Computed values

formula & symmetry & experiment & method & remark & V/N [Å³/atom] \\
\hline
TiFe2Si & Fm-3m & - & PET-OMat-S (machine-learned potential) & - & 11 \\
Ti$_5$Te$_4$ & #87 & volume 21.65 Å³/atom (diffraction) & DFT-r2SCAN & - & 22 \\
antifluorite dimagnesium carbide & - & - & DFT-r2SCAN & - & 13 \\
InCeLaGe$_2$ & #65 & - & MACE-MPA-0 (machine-learned potential) & - & 26 \\
MnTlSbI$_6$ & #149 & - & DFT-PBEsol & - & 40 \\
ZnPtRu$_3$ & #15 & - & DFT-PBEsol & - & 14 \\
WV$_2$ & #164 & - & SevenNet-l3i5 (machine-learned potential) & - & 14 \\
La$_2$Mg & #69 & - & DFT-r2SCAN & - & 33 \\
GaCa$_2$Si & #38 & - & SevenNet-0 (machine-learned potential) & - & 25 \\
ordered Sn$_{0.4}$Ge$_{0.6}$Se$_{0.2}$Te$_{0.8}$ & #44 & - & SevenNet-0 (machine-learned potential) & - & 29 \\
potassium calcium bromide & #148 & - & DFT-HSE06 & - & 37 \\
CoY$_3$Te & #11 & - & DFT-PBEsol & - & 25 \\
ordered Hf$_{0.5}$Zr$_{0.5}$N & #59 & - & DFT-PBEsol & - & 12 \\
SnNi$_3$Sc$_2$Ge & #6 & - & DFT-r2SCAN & - & 16 \\
Ba2HgO2Br2 & C2/m & - & DFT-PBEsol & - & 26 \\
PdAg$_2$Co$_3$Sb$_6$ & #148 & - & DFT-r2SCAN & - & 19 \\
Hf3Mn2Fe & P4/mmm & - & DFT-PBEsol & - & 15 \\
Al$_3$Ti$_3$Zr$_2$ & #22 & - & DFT-PBEsol & - & 17 \\
ordered Cd$_{0.2}$Zn$_{0.8}$Se$_{0.7}$S$_{0.1}$Te$_{0.2}$ & #5 & - & DFT-r2SCAN & - & 25 \\
VTi$_2$Si$_2$Ge & #65 & - & PET-OMat-S (machine-learned potential) & - & 15 \\
Ga3AlSe2S2Te2 & P1, triclinic & - & DFT-PBEsol & - & 27 \\
ordered In$_{0.6}$Al$_{0.4}$As$_{0.2}$Sb$_{0.8}$ & #5 & - & DFT-r2SCAN & - & 31 \\
Ba2Au4SiGeS4Se4 & P2 & - & DFT-PBEsol & - & 25 \\
TiTaIn2 & P4/mmm & - & DFT-r2SCAN & - & 19 \\
ordered Sc$_{0.5}$Al$_{0.5}$N & #115 & - & r²SCAN+rVV10 & - & 12 \\
pyrite palladium pernitride & #205 & - & MACE-MPA-0 (machine-learned potential) & - & 11 \\
ZnCsAs & #187 & - & DFT-PBEsol & - & 30 \\
SbSeCl & #186 & - & DFT (LDA) & - & 26 \\
In$_8$Pt$_6$Si & #148 & - & DFT-HSE06 & - & 19 \\
LiLuS2 & I41/amd & - & DFT-PBEsol & - & 19 \\
Co$_{12}$Mn$_2$MoV & #44 & - & DFT-r2SCAN & doubtful: the cells may be in different spin or electronic states, so their differences needn't come from the stated change & 11 \\
Ni$_4$Cr & #87 & - & SevenNet-0 (machine-learned potential) & - & 11 \\